{"formula": "CrS2", "sg": "P-3m1", "xc": "OFR2", "net moment [μB per atom]": 0.70}
{"formula": "Hf2ZrSiO8", "sg": "P-42m", "xc": "hybrid DFT (HSE06)", "lattice constant a [Å]": 4.982, "lattice constant c [Å]": 4.995, "density [g/cm³]": 8.094, "mean distance to the nearest neighbour [Å]": 1.890}
{"formula": "RuCoCuAl", "sg": "P4mm", "xc": "rev-vdW-DF2", "density of states within about 0.2 eV of the Fermi level [states/eV per atom]": 1.215, "mean Fermi velocity [10⁵ m/s]": 2.559, "spin polarisation near the Fermi level [%]": -35.43, "largest spin moment on one atom [μB]": 0.970}
{"formula": "GaAl2As3", "sg": "P3m1", "xc": "DFT-PBEsol", "remark": "without LO-TO splitting", "top optical phonon [cm⁻¹]": 369}
{"formula": "Ba4SiGe3", "sg": "Cm", "xc": "AM05", "density of states within about 0.2 eV of the Fermi level [states/eV per atom]": 0.352}
{"formula": "La8P4Se2S", "sg": "C2/m", "case": "-0.8% [010] uniaxial strain", "xc": "MACE-MPA-0 (machine-learned potential)", "volume [Å³ per atom]": 28.8}
{"formula": "HfWSi2C4", "sg": "P3m1", "case": "P3m1 order with 10% unlike pairs", "xc": "vdW-DF2", "remark": "doubtful: it includes the strain energy of another functional's geometry", "energy relative to the P3m1 order with 20% unlike pairs [meV/atom]": -20.77}
{"formula": "C14H10Cl4FeO2S7", "sg": "P-1", "xc": "r2SCAN+D3(BJ)", "lowest optical phonon at the zone centre (negative if imaginary) [cm⁻¹]": 25.52}
{"formula": "RhNiAgTi3", "sg": "Amm2", "case": "same cell size and shape as RhNiAgAl3", "xc": "DFT (r2SCAN)", "density of states within about 0.2 eV of the Fermi level [states/eV per atom]": 1.142}
{"formula": "TiCrP", "sg": "P-62m", "case": "+0.8% equibiaxial strain in (0001)", "xc": "HSEsol", "volume [Å³ per atom]": 12.2, "measured": "unstrained TiCrP (P-62m): volume = 12.96 Å³/atom (diffraction)"}
{"formula": "Ca3TaO6", "sg": "C2/m", "xc": "DFT (r2SCAN)", "density of states within about 0.2 eV of the Fermi level [states/eV per atom]": 0.957}
{"formula": "SrNa2S2", "sg": "I4/mmm", "xc": "rMGGAC", "remark": "doubtful", "hole mass (harmonic mean over directions) [m_e]": 0.824}